Computed values

## CsLiZn2P2 [P-3m1, No. 164]
DFT-PBEsol results
bulk elastic modulus: 48 GPa

## HfTeH2 [Pmn21, No. 31]
hybrid DFT (HSE06) results
shear modulus (VRH average): 57.88 GPa
E_VRH: 143.2 GPa
Poisson's ratio (Voigt–Reuss–Hill average): 0.237
speed of sound (longitudinal, polycrystalline): 4.243 km s⁻¹
shear sound speed (polycrystalline): 2.490 km s⁻¹
Debye temperature derived from elastic moduli: 343.4 K

## ordered ScTe0.5Se1.5 [P1, No. 1], -1.5% biaxial strain in the (010) plane
PET-OMat-S (machine-learned potential) results
remark: without LO-TO splitting
highest-frequency Γ mode without LO–TO splitting: 277 cm⁻¹

## B7N4P3 [I-4m2, No. 119]
DFT (r2SCAN) results
remark: doubtful
conduction-band effective mass: 0.77 m_0

## boron nitride [P-6m2, No. 187], +0.5% uniaxial strain along [0001]
DFT (LDA) results
calculated E_g (direct): 4.322 eV
experiment: BN (hexagonal (layered), P63/mmc): smallest direct gap = 6.42 eV (film, 300 K, photocurrent excitation spectroscopy)

## Ni5Pb [R32, No. 155]
AM05 results
density of states within about 0.2 eV of the Fermi energy: 1.379 states/eV per atom
spin polarisation near the Fermi level: -19.67 %
maximum site-projected spin moment: 0.149 μ_B

## vanadium monoxide [P4/nmm, No. 129], +0.75% shear strain between [100] and [001]
DFT (r2SCAN) results
remark: without LO-TO splitting
highest-frequency Γ mode without LO–TO splitting: 501 cm⁻¹

## Sc4In2AsTe [Cmmm]
DFT (r2SCAN) results
min. optical phonon freq. at Γ (imag. as negative): 67.29 cm⁻¹

## LuAl2Si2 [P-3m1], -0.8% biaxial strain in the (0001) plane
DFT (r2SCAN) results
lattice strain Δd/d_0 of the (0001) planes: 0.576 %

## WTiSi2 [P4mm, No. 99], on the lattice of WMoSi2
DFT (r2SCAN) results
ρλ perpendicular to the c-axis: 8.570 10⁻¹⁶ Ω m²
c-axis resistivity–mean free path product: 24.85 10⁻¹⁶ Ω m²

## Ag5InGe [P4/mmm]
DFT-PBEsol results
remark: without LO-TO splitting
highest-frequency Γ mode without LO–TO splitting: 196 cm⁻¹

## Heusler VNi2Al
hybrid DFT (HSE06) results
remark: without LO-TO splitting
highest-frequency Γ mode without LO–TO splitting: 336 cm⁻¹

## PbAt2 [P63mc, No. 186], +1.2% uniaxial strain along [11-20]
DFT (LDA) results
calculated E_g (direct): 1.264 eV

## TlMgAlI2Br4 [C2]
PET-OMAD-S+D3(BJ) (machine-learned potential) results
bulk elastic modulus: 23 GPa

## yttrium niobate [P2/c, No. 13]
DFT (r2SCAN) results
average nearest-neighbor distance at the 6-coordinate Y site: 2.333 Å

## dinickel germanide [P63/mmc, No. 194], +0.5% biaxial strain in the (11-20) plane
r²SCAN+rVV10 results
mean atomic volume: 11.4 Å³ per atom

## Rb2YScSe4 [P2/m, No. 10], +2.4% uniaxial strain along [001]
DFT (r2SCAN) results
longest Sc–X distance (X = first-shell neighbor): 2.783 Å
average lateral strain: -0.536 %

## AuAgCu2 [P4/mmm, No. 123]
EAM (force field) results
remark: without LO-TO splitting
highest-frequency Γ mode without LO–TO splitting: 209 cm⁻¹

## Cs2K2BeAs2 [R-3m, No. 166]
r²SCAN+D3(BJ) results
reciprocal of the direction-averaged inverse hole effective mass: 1.587 m_0

## D019 Fe3Ga, +1.6% biaxial strain in the (10-10) plane
DFT-PBEsol results
mean atomic volume: 11.8 Å³ per atom
experiment: unstrained Fe3Ga (Pm-3m): volume = 12.67 Å³/atom (diffraction)

## monoclinic HfO2 [P21/c], -3.6% uniaxial strain along [100], other dimensions held
DFT (r2SCAN) results
ΔE vs. the undeformed cell: 16.67 meV/atom
axial stress under uniaxial loading (tensile positive): -12.49 GPa

## InAl3N3As [Pm, No. 6], at 16 GPa
DFT-PBEsol results
density of states within about 0.2 eV of the Fermi energy: 0.068 states/eV per atom

## Nb3CuAu2Zn6 [Cmmm], -3.6% uniaxial strain along [010]
DFT (LDA) results
density of states within about 0.4 eV of the Fermi energy: 0.421 states/eV per atom

## ZrNbMoP3 [R3, No. 146]
PET-MAD-S 1.6 (machine-learned potential) results
mean atomic volume: 16.1 Å³ per atom